## Sr2CoMoO6 in Fm-3m, at 4.5 GPa
PBEsol results
density of states within about 0.2 eV of the Fermi energy: 0.405 states/eV per atom
spin polarization around the Fermi energy: -92.94 %
maximum local spin moment: 2.629 μB

## Ta2Nb2CN3 in P3m1, +1.5% biaxial strain in the (0001) plane
PBE results
density of states within about 0.2 eV of the Fermi energy: 0.274 states/eV per atom
elastic strain energy: 10.07 meV per atom
⟨σ_∥⟩ (tension positive): 9.952 GPa

## BiAlPAs in P3m1, on the lattice of InAlPAs
PBE+D3 results
density of states within about 0.2 eV of the Fermi energy: 0.283 states/eV per atom
average Fermi velocity: 5.064 10⁵ m/s

## orthorhombic NiGe in Pnma, No. 62, +3% shear, axes [100] and [010]
PBE results
density of states within about 0.2 eV of the Fermi energy: 0.328 states/eV per atom
elastic strain energy: 4.013 meV per atom
shear stress τ: 3.116 GPa

## ZrMoC₂ in P3m1, No. 156
PBEsol results
density of states within about 0.2 eV of the Fermi energy: 0.467 states/eV per atom

## FeCoPtNi in Pmmm, +1.6% biaxial strain in the (001) plane, other dimensions held
PW91 results
density of states within about 0.2 eV of the Fermi energy: 0.729 states/eV per atom
average Fermi velocity: 3.310 10⁵ m/s
spin polarization around the Fermi energy: -53.06 %
maximum local spin moment: 2.967 μB
elastic strain energy: 9.989 meV per atom
⟨σ_∥⟩ (tension positive): 7.126 GPa

## orthorhombic CrB, [010] axis strained uniaxially by -1%
PBEsol results
density of states within about 0.2 eV of the Fermi energy: 0.667 states/eV per atom
average Fermi velocity: 3.402 10⁵ m/s
elastic strain energy: 1.447 meV per atom
σ (uniaxial, tension positive): -5.747 GPa

## Mn2PdAu in Fm-3m
LDA (VWN) results
remark: not the ground state
density of states within about 0.2 eV of the Fermi energy: 0.694 states/eV per atom
average Fermi velocity: 5.299 10⁵ m/s
spin polarization around the Fermi energy: -54.49 %
maximum local spin moment: 3.732 μB

## RuNb in Pm3̄m, No. 221, at the lattice parameters of HfRu
PBE results
density of states within about 0.2 eV of the Fermi energy: 1.766 states/eV per atom
average Fermi velocity: 2.797 10⁵ m/s

## Bi₃Al₂In in P3m1, No. 156, at the lattice parameters of InAl₂Sb₃
rVV10 results
remark: doubtful
density of states within about 0.2 eV of the Fermi energy: 0.500 states/eV per atom

## TbTe2 in P4/nmm, +2.25% biaxial strain in the (001) plane, other dimensions held
PBEsol results
density of states within about 0.2 eV of the Fermi energy: 2.719 states/eV per atom
spin polarization around the Fermi energy: -93.27 %
maximum local spin moment: 5.658 μB
⟨σ_∥⟩ (tension positive): 3.156 GPa

## Zn₄PbSe₅ in I4/mmm, No. 139
PBEsol results
density of states within about 0.2 eV of the Fermi energy: 0.199 states/eV per atom

## Fe3PtNi4 in P4/mmm, +1% uniaxial strain along [001]
PBEsol results
density of states within about 0.2 eV of the Fermi energy: 0.756 states/eV per atom
spin polarization around the Fermi energy: -53.84 %
maximum local spin moment: 2.789 μB
elastic strain energy: 0.592 meV per atom
σ (uniaxial, tension positive): 1.548 GPa

## ordered In₀.₆Ga₀.₄As₀.₂Sb₀.₈ in R3m, No. 160, biaxial ε_∥ = -2.4%, (0001) plane
SCAN results
remark: doubtful
density of states within about 0.2 eV of the Fermi energy: 0.069 states/eV per atom

## Pd6GeSi2 in P-62m
PBEsol results
density of states within about 0.2 eV of the Fermi energy: 0.197 states/eV per atom

## Hf₂RbPCl₆ in P4/mmm, No. 123
r2SCAN+rVV10 results
density of states within about 0.2 eV of the Fermi energy: 1.073 states/eV per atom

## ordered NbSe₁.₅Te₀.₅, atomically thin sheet, strained +2% along both in-plane axes
PBE results
density of states within about 0.2 eV of the Fermi energy: 0.856 states/eV per atom
elastic strain energy: 8.199 meV per atom
mean in-plane 2D stress (positive = tensile): 1.966 N/m

## Ag₂Ca₂CTe in P6̄m2, No. 187, at the lattice parameters of Sr₂Ag₂CTe
PBEsol results
remark: doubtful
density of states within about 0.2 eV of the Fermi energy: 0.043 states/eV per atom

## InN in P6̄m2, No. 187
LDA results
density of states within about 0.2 eV of the Fermi energy: 0.205 states/eV per atom
average Fermi velocity: 4.025 10⁵ m/s
ΔE relative to the WZ phase: 517.6 meV per atom

## Ru₂TaTi in P4/mmm, No. 123, biaxial ε_∥ = +2%, (110) plane
optB88-vdW results
density of states within about 0.2 eV of the Fermi energy: 0.795 states/eV per atom
average Fermi velocity: 3.605 10⁵ m/s

## TaCr₃CN₃ in P3m1, No. 156
PBE results
density of states within about 0.2 eV of the Fermi energy: 0.415 states/eV per atom

## SnWS2Se2 in P2/m
PBEsol results
density of states within about 0.2 eV of the Fermi energy: 0.409 states/eV per atom

## Cu₂LuSi₂ in I4/mmm, No. 139
PBEsol results
density of states within about 0.2 eV of the Fermi energy: 0.200 states/eV per atom
ħω_p (directional average): 4.853 eV
basal-plane Drude plasma energy ħω_p: 4.975 eV
Drude plasma energy ħω_p along the c axis: 4.597 eV
orientationally averaged ρλ figure of merit: 17.02 10⁻¹⁶ Ω m²
basal-plane ρλ: 17.37 10⁻¹⁶ Ω m²

## TiC in P6₃/mmc, No. 194
revPBE results
density of states within about 0.2 eV of the Fermi energy: 0.129 states/eV per atom

## MoCrN₂ in P3̄m1, No. 164
PBE results
density of states within about 0.2 eV of the Fermi energy: 0.655 states/eV per atom
average Fermi velocity: 4.519 10⁵ m/s

## MgCuO2 in Amm2
vdW-DF-C09 results
density of states within about 0.2 eV of the Fermi energy: 0.410 states/eV per atom
average Fermi velocity: 3.295 10⁵ m/s

## SnCu₂Ni in P6̄m2, No. 187, at the lattice parameters of AgCu₂Sn
r2SCAN results
density of states within about 0.2 eV of the Fermi energy: 0.646 states/eV per atom
average Fermi velocity: 5.309 10⁵ m/s

## MnNb₂B₂ in P4/mbm, No. 127
PBEsol results
density of states within about 0.2 eV of the Fermi energy: 0.537 states/eV per atom
spin polarization around the Fermi energy: 29.68 %
maximum local spin moment: 0.455 μB

## Ti3TaSi2Ge2 in Pmmm
PBEsol results
density of states within about 0.2 eV of the Fermi energy: 0.611 states/eV per atom

## Ni in Im3̄m, No. 229
LDA results
density of states within about 0.2 eV of the Fermi energy: 1.842 states/eV per atom
average Fermi velocity: 2.642 10⁵ m/s
spin polarization around the Fermi energy: -34.09 %
maximum local spin moment: 0.380 μB
energy relative to fcc: 107.5 meV per atom
measured: Ni (Fm-3m): ordered moment 0.62 μB (for Ni, neutron scattering)

## Fe₃MnB₄ in Pm, No. 6, biaxial ε_∥ = -1%, (001) plane
LDA results
density of states within about 0.2 eV of the Fermi energy: 0.655 states/eV per atom
spin polarization around the Fermi energy: -66.83 %
maximum local spin moment: 1.543 μB

## Bi in Fm3̄m, No. 225
LAK results
density of states within about 0.2 eV of the Fermi energy: 0.695 states/eV per atom
average Fermi velocity: 13.01 10⁵ m/s